At the PBE level, monoclinic Al2PAs (#8) shows an enthalpy of formation of -0.6 eV atom⁻¹. As measured, undoped ZnSnO3 (R3c) has a band gap of 3.4 eV. According to PBEsol, Cu substituting for Zn in LiNbO3-type ZnSnO3 (R3c) (1 in 8) has a computed largest energy gap near the Fermi level of 0.559 eV and a computed E_gap (HOMO-LUMO) of 0.000 eV. At the SevenNet-0 (machine-learned potential) level, orthorhombic MnCoBaGe2 (#43) shows a lowest q = 0 optical phonon frequency ν_opt (minus sign if imaginary) of 29.48 1/cm. At the PET-OMat-S (machine-learned potential) level, a C_{i}^{0} center in B1 LaSe (supercell of 32 atoms, under selenium-rich conditions) shows a defect formation enthalpy ΔH_f of 2.1 eV. At the PBE+rVV10L level, the (010) surface plane of orthorhombic TiZrSi4 (#59) (5.4 Å thick film) shows an electronic DOS in a window of about ±0.2 eV centered on the Fermi energy of 0.494 states/eV per atom. At the PBE level, the (11-20) surface of Al5P2As3 (R3m) (6.0 Å film) shows an ionization potential (IP) of 5.4 eV. At the HSE06@PBE level, the (10-10) surface plane of rhombohedral Cs2ClBr (#166) (4.4 Å thick film) shows a computed band gap of 4.4 eV. At the PBE level, the (110) surface plane of wilkmanite (Ni3Se4) (#12) (10.4 Å thick film) shows a specific surface energy of 0.4 J m⁻². According to r2SCAN, tetragonal VTaC2 (#123) has an enthalpy of formation of -0.6 eV atom⁻¹. At the rev-vdW-DF2 level, AgGaTe2 (I-42d) shows a computed E_gap (HOMO-LUMO) of 0.000 eV. At the revPBE level, monoclinic Ti2Zr2HfN5 (#12) shows an electronic DOS in a window of about ±0.4 eV centered on the Fermi energy of 0.370 states/eV per atom. As measured, MoSe2 (3-layer polytype, R3m) has an optical gap of 1.51 eV (nanostructure, 2 layers, photoluminescence). At the HSE06@PBE level, a nanosheet of 3R-MoSe2 (2-layer stack) (remark: doubtful: the step to a band edge, which was taken from another method's bands, may not hold here) shows a computed band gap of 1.7 eV. According to PET-OMat-S (machine-learned potential), the (11-20) surface plane of hexagonal Fe3Mn (#187) (3.7 Å thick film) (remark: doubtful: this method may have relaxed the cell to another structure than the given one) has a specific surface energy of 2.6 J m⁻². At the PET-OMAD-S (machine-learned potential) level, the (11-20) surface plane of rhombohedral Pb2SeTe (#166) (6.6 Å thick film) shows a specific surface energy of 0.6 J m⁻². At the PBE level, the (110) surface plane of tetragonal HgRu2Si (#123) (6.2 Å thick film) shows a work function Φ of 4.3 eV. According to r2SCAN, the (001) surface plane of orthorhombic BaI2 (#62) (5.3 Å thick film) has an ionization potential (IP) of 7.1 eV. According to LDA, a sheet of MoSTe (R3m) (2 layers) (remark: doubtful) has an electron affinity (EA) of 3.7 eV. According to GFN1-xTB (tight binding), trigonal PtTiSe4 (#164) (remark: doubtful: it relaxed to a cell whose proportions differ from the given one's by over 8%) has an electronic DOS in a window of about ±0.4 eV centered on the Fermi energy of 0.925 states/eV per atom. According to LDA, Si substituting for Ga (site 5 of 8) in Ga8Se5S3 (P3m1) (12.5% Si) has a computed E_gap (HOMO-LUMO) of 0.000 eV. At the PBEsol level, a Vac_{As}^{0} center in trigonal CdAs2O6 (#162) (27-atom host supercell, chemical potentials taken from the elemental phases) shows a defect formation enthalpy ΔH_f of 11.9 eV. When Ta2O5 (rhombic) is measured, the density is 8.2 g/cm³. At the PBEsol level, orthorhombic Ta2O5 (#59) shows an a-axis lattice constant of 3.845 angstrom, a cell length b of 13.01 angstrom, a unit-cell parameter c of 3.863 angstrom, a D_calc of 7.595 g/cc, an average nearest-neighbor distance of 1.935 angstrom and a shortest interatomic distance d_min of 1.903 angstrom. At the PBEsol level, the (110) surface plane of tetragonal Ag3Br2I (#139) (11.6 Å thick film) shows an average nearest-neighbor distance of 2.811 angstrom, an extent of the slab's atomic coordinates along the surface normal of 9.364 angstrom and a shortest interatomic distance d_min of 2.758 angstrom. In experiments on KB3H3 (Fm-3m), a = 8.839 Å (diffraction). At the PBEsol level, KB3H3 (Fm-3m) shows an a-axis lattice constant of 8.703 angstrom. At the PBE+D3(BJ) level, a sheet of ZrPtSe4 (P2/m) (3 layers) (remark: doubtful: the cells may differ in a second way, such as a distortion that only some of them made, so their differences needn't come from the stated change) shows an ionization potential (IP) of 5.0 eV.